First-principles data

crystal	space group	case	lab value	functional	result
indium aluminum antimonide InAl2Sb3	P3m1, trigonal	indium-site zinc (site 2 of 2), with 25% zinc	-	DFT (PBEsol)	a-axis length 4.391 Å; lattice parameter c 21.86 Å; average distance from the dopant site to its 4 nearest neighbors 2.663 Å; volumetric strain based on volume per atom -1.909 %
tantalum niobium nitride TaNbN	P4/nmm, tetragonal	nitrogen-site sulfur, 1/8 substitution	-	DFT (PBEsol)	a-axis length 3.171 Å; lattice parameter c 7.958 Å; average distance from the dopant site to its 6 nearest neighbors 2.413 Å; volumetric strain based on volume per atom 3.701 %
ZrBr3	P63/mcm	-	a = 6.75, c = 6.32 Å (β-TiCl3 type, X-ray diffraction)	PBE+D3(BJ)	a-axis length 6.727 Å; lattice parameter c 6.184 Å
lanthanum lutetium fluoride LaLuF6	P2/m, monoclinic	lanthanum-site indium, 1/4 substitution	-	r2SCAN meta-GGA	a-axis length 4.391 Å; b 3.925 Å; lattice parameter c 7.091 Å; average distance from the dopant site to its 8 nearest neighbors 2.306 Å; volumetric strain based on volume per atom -3.200 %
TiHfCN	P4/mmm	Zr substituting for Hf, under +0.5% of biaxial strain in the (001) plane (on the ordered crystal's own axes), 25% Zr	-	DFT (PBE)	a-axis length 3.153 Å; lattice parameter c 4.499 Å; average distance from the dopant site to its 6 nearest neighbors 2.249 Å; volumetric strain based on volume per atom 0.116 %
W4Se5Te3	P3m1	As substituting for Te (site 2 of 3), 1 in 9	-	PBE+D3(BJ)	a-axis length 3.351 Å; lattice parameter c 26.00 Å; average distance from the dopant site to its 3 nearest neighbors 2.551 Å; volumetric strain based on volume per atom -1.135 %
Ga2AsBi	R3m	-	-	DFT-LDA	a-axis length 4.190 Å; lattice parameter c 20.70 Å
Hg5STe4	Imm2, orthorhombic	-	-	DFT (PBEsol)	a-axis length 4.531 Å; b 22.64 Å; lattice parameter c 6.353 Å
Sn2GeSeTe2	P3m1	-	-	r2SCAN meta-GGA	a-axis length 4.298 Å; lattice parameter c 11.14 Å
marcasite-type RuAs2	-	-	a = 5.428, b = 6.183, c = 2.969 Å (diffraction, on the paper's own axes)	DFT (PBEsol)	a-axis length 5.433 Å; b 6.170 Å; lattice parameter c 2.966 Å
scandium chloride ScCl3	R-3, rhombohedral	-	a = 6.384, c = 17.78 Å (BiI3 type), density = 2.4 g/cm³ (298 K)	PBE+D3(BJ)	a-axis length 6.345 Å; lattice parameter c 17.63 Å; calculated density 2.452 g/cm^3; average nearest-neighbor distance 2.491 Å; mean layer spacing 5.877 Å
tantalum niobium phosphide TaNbP2	Cm, monoclinic	-	-	r2SCAN meta-GGA	a-axis length 11.90 Å; b 3.331 Å; lattice parameter c 6.660 Å; β angle of the conventional unit cell 106.3 deg
Al4P2AsSb	Pm, monoclinic	-	-	DFT (PBE)	a-axis length 7.026 Å; b 4.058 Å; lattice parameter c 7.038 Å; β angle of the conventional unit cell 109.4 deg
Heusler ScCu2In	Fm-3m, cubic	-	a = 6.362 Å (MnCu2Al type)	r2SCAN meta-GGA	a-axis length 6.369 Å
GeSi2N4	P21/m, monoclinic	-	-	DFT-LDA	a-axis length 7.711 Å; b 2.955 Å; lattice parameter c 7.749 Å; calculated density 4.000 g/cm^3; average nearest-neighbor distance 1.742 Å; β angle of the conventional unit cell 119.6 deg
Li2PbGeS4	I-42m, tetragonal	germanium-site antimony, 1/4 substitution	-	r2SCAN meta-GGA	a-axis length 6.564 Å; lattice parameter c 7.952 Å; average distance from the dopant site to its 4 nearest neighbors 2.460 Å; volumetric strain based on volume per atom 2.488 %